DFT results

crystal	symmetry	lab value	method	result
WNiO$_{4}$	P2/c	a = 4.599, b = 5.664 Å (monoclinic wolframite, 300 K, powder XRD, on the paper's own axes)	AM05	length of lattice vector a 4.534 angstrom; lattice parameter b 5.619 angstrom; c-axis lattice parameter 4.893 angstrom; unit cell parameter beta 90.00 deg
wurtzite-derived Zn$_{2}$PN$_{3}$	-	a = 9.418, b = 5.44, c = 4.948 Å (powder X-ray diffraction, on the paper's own axes)	SCAN	length of lattice vector a 9.305 angstrom; lattice parameter b 5.437 angstrom; c-axis lattice parameter 4.928 angstrom
CaTa4O11	P6322	a = 6.23, c = 12.22 Å (calciotantite)	optB88-vdW	length of lattice vector a 6.252 angstrom; c-axis lattice parameter 12.353 angstrom
Sn$_{7}$Ru$_{3}$	Im-3m	a = 9.351 Å (Ir3Sn7 type (D8f))	rVV10	length of lattice vector a 9.570 angstrom
HfMo2	Fd-3m	a = 7.577 Å (diffraction)	BLYP	length of lattice vector a 7.661 angstrom
vacancy-ordered double perovskite Cs$_{2}$TeI$_{6}$	-	a = 11.7 Å (K2PtCl6 type, X-ray powder diffraction)	r2SCAN0	length of lattice vector a 11.856 angstrom
AgCs$_{2}$SbCl$_{6}$ double perovskite	-	a = 10.701 Å (powder X-ray diffraction)	SCAN	length of lattice vector a 10.673 angstrom
rhombohedral AlNdO$_{3}$	-	a = 5.319, c = 12.91 Å (rhombohedral, hexagonal cell)	HSEsol	length of lattice vector a 5.291 angstrom; c-axis lattice parameter 12.788 angstrom